Simulation summary

[PET-OMat-S (machine-learned potential)] Ta2P [#189]: elastic stiffness c44 = 117.9 GPa, Poisson's ratio (Voigt–Reuss–Hill average) = 0.314, longitudinal sound velocity vl (polycrystalline) = 4.908 km/s, polycrystalline shear wave velocity = 2.556 km/s, ΘD (elastic) = 339.5 K
[DFT-PBEsol] PtAl3Mo4 [#42]: softest optical mode frequency at q = 0 (negative if unstable) = -38.70 1/cm
[DFT-PBEsol] TaNiGa [I4mm]: elastic stiffness c13 = 165.5 GPa, elastic stiffness c33 = 246.7 GPa, elastic stiffness c44 = 120.8 GPa, Drude plasma energy ħω_p averaged over directions = 4.964 eV, in-plane Drude plasma frequency = 4.912 eV, intraband plasma frequency ωp (E ∥ c) = 5.067 eV
[DFT (r2SCAN)] CuNiIrBa [#160], ε_biax = +0.8% in the (0001) plane: lattice parameter a = 4.270 Å, unit-cell parameter c = 16.15 Å, calculated density = 8.825 g/cm3, ⟨dNN⟩ = 2.590 Å, smallest first-neighbour distance of nickel = 2.471 Å, maximum first-shell Ni–neighbour separation r_max = 2.520 Å
[PET-OMat-S (machine-learned potential)] GaAl2Zn9 [#2]: polycrystalline shear wave velocity = 1.675 km/s, ΘD (elastic) = 223.7 K
[evGW@r2SCAN] Al2CuLiS4 [#82], fixed LiCuAl2Se4 cell: computed minimum direct energy gap = 3.498 eV
[DFT-PBEsol] zinc chromate [#13]: harmonic average of the effective mass of holes over crystal directions = 0.988 m_e
[DFT (r2SCAN)] NbTaCa4As6 [#5]: calculated density = 4.345 g/cm3, ⟨dNN⟩ = 2.626 Å, lattice parameter a = 12.49 Å, lattice parameter b = 8.306 Å, unit-cell parameter c = 7.212 Å, β (conventional cell) = 115.5 °
[DFT (LDA)] Co2MnGe [#225], ε_biax = -3% in the (001) plane: N(E) within ~0.2 eV of EF = 0.543 states/eV per atom, mean Fermi velocity ⟨vF⟩ = 3.389 10⁵ m/s, spin polarization near EF = 19.28 %, largest single-site spin moment (m_max) = 2.834 μ_B; vs lab value: unstrained Co2MnGe (Fm-3m): ordered moment = 3.25 μB (for Mn, XMCD)
[DFT (LDA)] NiCoLaCa [#38]: ΔEf = -0.09 eV/atom
[PET-OMat-S (machine-learned potential)] Zr3Ca2SrN6 [#12]: cell volume per atom = 13.9 Å^3/atom
[DFT-PBEsol] ScLi3As2 [#164], fixed Li3GdAs2 cell: softest optical mode frequency at q = 0 (negative if unstable) = 111.4 1/cm
[DFT-PBEsol] Pd3NiIr4Si4 [#121] (remark: without LO-TO splitting): highest phonon wavenumber at q = 0 (without LO–TO splitting) = 468 1/cm
[hybrid DFT (HSE06)] Al3AgCo2 [#123]: computed energy band gap = 0.00 eV
[DFT-PBEsol] Zn3BeS4 [#160], [1-100] axis strained uniaxially by +1.6%: cell volume per atom = 18.1 Å^3/atom
[DFT (r2SCAN)] Ba2P [#58]: softest optical mode frequency at q = 0 (negative if unstable) = 19.18 1/cm